tetragonal Pd4Se [P-42_1c] by DFT-r2SCAN → atomic volume 15.8 Å^3/atom
rhombohedral K4BeP2 [R-3m] by HSE06+D3 → atomic volume 29.9 Å^3/atom [measured: volume = 32.36 Å³/atom (diffraction)]
orthorhombic Ti3Sn2O10 [Cmm2] by DFT-r2SCAN → atomic volume 11.1 Å^3/atom
orthorhombic calcium orthostannate [Pbam] by PBE0 → atomic volume 13.0 Å^3/atom [measured: volume = 13.02 Å³/atom (diffraction)]
hexagonal molybdenum monoarsenide [P-6m2] by DFT-r2SCAN → atomic volume 16.1 Å^3/atom
rhombohedral TiGeO3 [R-3] by HSE06+D3 → atomic volume 13.4 Å^3/atom
monoclinic CsBeSbSe3 [P2_1/c] by r2SCAN+rVV10 → atomic volume 30.8 Å^3/atom
BiInTa2O8 [P-1] by DFT-r2SCAN → atomic volume 12.8 Å^3/atom
hexagonal KTaSe3 [P6_3mc] by r2SCAN+rVV10 → atomic volume 27.6 Å^3/atom
orthorhombic NaHgIn [Pnma] by DFT-r2SCAN → atomic volume 25.9 Å^3/atom
tetragonal La2Sc2O [P4/mmm] by DFT-r2SCAN → atomic volume 24.2 Å^3/atom
rhombohedral Bi6NpO12 [R-3] by DFT-r2SCAN → atomic volume 16.3 Å^3/atom
rhombohedral CsTe2O6 [R-3m] by DFT-r2SCAN → atomic volume 15.8 Å^3/atom [measured: volume = 15.55 Å³/atom (298 K, diffraction)]
hexagonal ZnNb3S6 [P6_322] by DFT-r2SCAN → atomic volume 18.2 Å^3/atom
cubic Rb2Ca2Be3F12 [P2_13] by DFT-r2SCAN → atomic volume 15.2 Å^3/atom
tetragonal Sn4Se4I [I4/m] by r2SCAN+rVV10 → atomic volume 30.0 Å^3/atom
cubic Ba12Ga3O5 [Ia-3d] by HSE06+D3 → atomic volume 32.2 Å^3/atom
tetragonal Ba2MgGe2O7 [P-42_1m] by DFT-HSE06 → atomic volume 16.3 Å^3/atom
orthorhombic Y3Al4 [Immm] by DFT-r2SCAN → atomic volume 23.1 Å^3/atom
monoclinic Cu2HgSiTe3Se [Cm] by DFT-HSE06 → atomic volume 26.8 Å^3/atom
cubic SrLaZnRuO6 [F-43m] by DFT-r2SCAN → atomic volume 12.3 Å^3/atom
CuGeAsTe [Pmn21] by DFT-HSE06 → atomic volume 24.5 Å^3/atom
Ca4Au5Ge3 [P-6m2] by DFT-r2SCAN → atomic volume 21.7 Å^3/atom
rhombohedral Pb4As3 [R-3m] by rev-vdW-DF2 → atomic volume 28.8 Å^3/atom
NiGaCrO4 [P4122] by r2SCAN+U → atomic volume 10.1 Å^3/atom
Mn3CoSi4 [R3] by OFR2 → atomic volume 11.0 Å^3/atom
monoclinic Ba5Nb2O9(O2) [C2/c] by r2SCAN+rVV10 → atomic volume 15.9 Å^3/atom
cubic barium indium niobate [Fm-3m] by DFT-r2SCAN → atomic volume 14.3 Å^3/atom
rhombohedral CaTi(BO3)2 [R-3] by DFT-HSE06 → atomic volume 10.5 Å^3/atom
tetragonal AgZnInTe3 [I-42d] by DFT-HSE06 → atomic volume 32.4 Å^3/atom
orthorhombic SrCa3Si4 [Pmm2] by DFT-r2SCAN → atomic volume 24.7 Å^3/atom
monoclinic SrSbBr [C2/m] by r2SCAN+rVV10 → atomic volume 30.1 Å^3/atom